Compound	Symmetry	Method	Result	experiment
Lu4PbC2Sb	Pmma	r2SCAN+rVV10	net magnetization 0.00 Bohr magnetons per atom	-
LiSi6As3	Cmc21	r²SCAN	computed smallest direct gap 1.12 eV	-
AuHgP	#216	r2SCAN+rVV10	net magnetization 0.00 Bohr magnetons per atom	-
VCoP	#62	r²SCAN	atomic volume 11.4 Å³/atom	-
DyPdGa	Pnma	r2SCAN, quasi-harmonic to first order	direction-averaged linear expansion coefficient α_L(300 K) computed with the r2SCAN functional 13.1 ×10⁻⁶ K⁻¹; mean linear CTE (300–1000 K, r2SCAN) 13.5 ×10⁻⁶ K⁻¹; mode-averaged Grüneisen parameter at 300 K calculated with the r²SCAN functional 1.91; constant-volume thermal pressure coefficient at 300 K from the r2SCAN functional 4.00 MPa/K	-
rock-salt NaCl	Fm-3m	r²SCAN	atomic volume 22.2 Å³/atom	volume = 22.42 Å³/atom (295 K, diffraction)
SrHfN2	#194	r²SCAN	electronic part of the relative permittivity (ε_el) 8.27	-
Bi2O3	P-421c	r2SCAN, of the electrons alone, at long wavelengths	birefringence 0.032; optical index n 2.440	Bi2O3 (P21/c): refractive index = 2.48 (at 580 nm)